First-principles data

* SrPtZn in Pnma: r²SCAN ΔE<sub>f</sub> -0.8 eV per atom
* MgBeC in P4/nmm: DD-r²SCANH smallest vertical gap relative to the band gap E<sub>g</sub>, both from DD-r2SCANH 0.38 eV
* (110)-oriented ThCoGe<sub>2</sub> surface in Cmcm, spin-paired calculation: r²SCAN WF 3.4 eV
* (0001)-oriented AgSc(CO<sub>3</sub>)<sub>2</sub> surface in P6<sub>3</sub>/m: r²SCAN IP 5.9 eV
* Nb<sub>3</sub>Cl<sub>7</sub> in Cmce: G0W0 from r²SCAN (with r²SCAN's spin-orbit coupling added) theoretical spin-orbit-corrected G0W0 minimum direct gap 1.84 eV, theoretical difference between the direct and fundamental band gaps (G0W0+SOC) 0.00 eV
* PaCl<sub>5</sub> in C2/c: r²SCAN+rVV10 shear modulus G 8 GPa, Young's modulus 20 GPa
* Mg<sub>2</sub>HgZn<sub>2</sub>S<sub>5</sub> in C2: r²SCAN+rVV10 mean atomic volume 22 Å³/atom
* (10-12)-oriented MgWSiO<sub>6</sub> surface in P312: r²SCAN E<sub>surf</sub> 0.9 J/m^2
* K<sub>5</sub>H(CN<sub>2</sub>)<sub>2</sub> in P4/ncc: r²SCAN+rVV10 ΔE<sub>f</sub> -0.6 eV per atom
* SrMg<sub>2</sub>As<sub>2</sub> in Pnma: a search for surface states (r²SCAN) (remark: may differ on a face or cut of like energy) theoretical in-gap extent of unoccupied surface states below the bulk CBM 0.10 eV, theoretical band gap narrowing due to occupied surface states 0.09 eV, theoretical portion of the bandgap spanned by surface states 0.19 eV
* Ti<sub>11</sub>Ta<sub>7</sub>Sn<sub>9</sub>C<sub>12</sub> in P31m: r²SCAN mean atomic volume 15 Å³/atom
* AlTiSbO<sub>6</sub> in P4<sub>2</sub>nm, interstitial fluorine: r²SCAN, against HSE06's band edges donor level below the CBM 1.55 eV, energy of the defect's acceptor level (E<sub>VBM</sub> = 0) 1.80 eV, deepest defect energy level (above the VBM or below the CBM, whichever is closer) 1.55 eV
* TlIn<sub>3</sub>O<sub>3</sub>(OH)<sub>5</sub>F in Pmn2<sub>1</sub>: DD-RSH-CAM theoretical band gap energy E<sub>g</sub> from DD-RSH-CAM 3.95 eV
* LiScTi<sub>2</sub>N<sub>4</sub> in Ccc2: HSE06 theoretical bandgap energy 0.6 eV
* Cs<sub>3</sub>Y<sub>2</sub>I<sub>9</sub> in R-3c: r²SCAN mean atomic volume 48 Å³/atom [experiment: Cs3Y2I9 (P63/mmc): volume 46.51 Å³/atom (diffraction)]
* Cd<sub>2</sub>Zn<sub>4</sub>(NH<sub>2</sub>)<sub>3</sub>F<sub>9</sub> in P2<sub>1</sub>: r²SCAN self-trapped hole level depth 2.39 eV, self-trapping energy for holes 1.06 eV
* Fe4C13O12S4 in P-1: HSE06 theoretical bandgap energy 3.7 eV
* Ir<sub>7</sub>Cu in Fm-3m: r²SCAN ΔE<sub>f</sub> 0.1 eV per atom
* Ca<sub>4</sub>Fe<sub>14</sub>O<sub>25</sub> in R32, elements: metals: r²SCAN+U lowest formation energy of an A<sub>B</sub> + B<sub>A</sub> antisite defect pair 0.86 eV
* (100)-oriented CuHgPS<sub>4</sub> surface in Pna2<sub>1</sub>: r²SCAN E<sub>surf</sub> 0.1 J/m^2
* (010)-oriented Cu<sub>2</sub>AsSe<sub>3</sub> surface in Fdd2: r²SCAN E<sub>surf</sub> 0.0 J/m^2
* Ti2RuAl in Fm-3m: r²SCAN theoretical bandgap energy 0.0 eV
* Cs2ZnGeS4 in C2, no. 5, start: r²SCAN: G0W0 from r²SCAN minimum direct gap from r²SCAN-based G₀W₀ 5.03 eV, energy of the minimum direct gap above E<sub>g</sub> in r²SCAN-based G₀W₀ 0.08 eV
* InAl<sub>2</sub>N<sub>3</sub> in Cmc2<sub>1</sub>: r²SCAN ΔE<sub>f</sub> -1.1 eV per atom